{"formula": "RhIn2 intermetallic", "sg": "P4/mmm", "xc": "r2SCAN", "K0 [GPa]": 109}
{"formula": "BaPbHfTiO6", "sg": "R3m", "xc": "r2SCAN", "D_calc [g/cm^3]": 8.19, "cohesive energy per atom [eV atom⁻¹]": 6.37}
{"formula": "HfIrZn2 intermetallic", "sg": "Fm-3m", "xc": "r2SCAN", "net magnetic moment μ [μB/atom]": 0.00}
{"formula": "Sr2PtH2", "sg": "Pnma", "case": "no spin", "xc": "r2SCAN", "atomic volume [Å^3/atom]": 20.7}
{"formula": "CsTi30Ga9C18O6", "sg": "P-62m", "xc": "r2SCAN", "formation energy from the elements [eV atom⁻¹]": -1.24}
{"formula": "NiAl3 (nickel trialuminide)", "sg": "C2/m", "xc": "r2SCAN", "K0 [GPa]": 118}
{"formula": "Ni11AuSn4Te8", "sg": "P63/mmc", "xc": "LDA", "modulus of rigidity (G) [GPa]": 30, "Young's modulus E [GPa]": 79}
{"formula": "magnesium tantalum nitride Mg2TaN3", "sg": "Fddd", "xc": "r2SCAN", "D_calc [g/cm^3]": 7.24, "decomposition energy ΔEd (compound minus competing phases) [meV/atom]": -205, "cohesive energy per atom [eV atom⁻¹]": 5.61}
{"formula": "CaB2O4 (calcium metaborate)", "sg": "I422", "xc": "r2SCAN", "net magnetic moment μ [μB/atom]": 0.00}
{"formula": "ordered LiIn0.5Al0.5Te0.5Se1.5", "sg": "Pc", "xc": "r²SCAN+rVV10", "atomic volume [Å^3/atom]": 26.0}
{"formula": "KZr2AsN2", "sg": "P-3m1", "xc": "r2SCAN", "net magnetic moment μ [μB/atom]": 0.00}
{"formula": "nickel manganese fluoride NiMnF8", "sg": "I-4", "xc": "HSE06", "theoretical Eg^dir [eV]": 2.76}
{"formula": "Mn6Zn2BN", "sg": "Fm-3m", "xc": "r2SCAN", "net magnetic moment μ [μB/atom]": 0.00}
{"formula": "Chevrel-phase Mo3S4", "xc": "r2SCAN", "net magnetic moment μ [μB/atom]": 0.00}
{"formula": "dysprosium copper sulfide Dy4Cu6S9", "sg": "P-3m1", "case": "(0001)-oriented surface", "xc": "r2SCAN", "remark": "4f levels left out", "ionization energy [eV]": 5.02}
{"formula": "Ac3GeS2", "sg": "I4/mmm", "xc": "r2SCAN", "net magnetic moment μ [μB/atom]": 0.00}
{"formula": "Ti2NbCd2N2", "sg": "R3m", "xc": "r2SCAN", "formation energy from the elements [eV atom⁻¹]": -1.03}
{"formula": "Bi2HgO4", "sg": "P-1", "xc": "r²SCAN+rVV10", "D_calc [g/cm^3]": 9.33, "cohesive energy per atom [eV atom⁻¹]": 3.52}
{"formula": "tantalum aluminum carbide Ta7AlC8", "sg": "Fm-3m", "xc": "r2SCAN", "net magnetic moment μ [μB/atom]": 0.00}
{"formula": "rhodium hafnium germanide Rh2HfGe", "sg": "I4/mmm", "case": "(112)-oriented surface", "xc": "r2SCAN", "surface formation energy [J m-2]": 1.53}
{"formula": "SrZnO2 (strontium zinc oxide)", "sg": "Pnma", "xc": "r2SCAN", "clamped-ion permittivity ε∞ computed with the r2SCAN functional": 3.89}
{"formula": "Heusler Pd2HfSn", "sg": "Fm-3m", "xc": "r2SCAN", "net magnetic moment μ [μB/atom]": 0.00}
{"formula": "Na4LiCu5O6F2", "sg": "P21/m", "xc": "r2SCAN", "remark": "the magnetic order is undecided", "maximum on-site magnetic moment [μB]": 0.59, "saturation magnetization [T]": 0.00, "Fermi-level spin polarization magnitude [%]": 0.00, "energy of the lowest non-ferromagnetic order relative to the ferromagnetic state [meV per magnetic atom]": -1}
{"formula": "Fe2O3 (iron(III) oxide)", "sg": "Pbca", "xc": "r²SCAN+U", "atomic volume [Å^3/atom]": 10.0, "lab value": "Fe2O3 (R-3c): volume 10.06 Å³/atom (diffraction)"}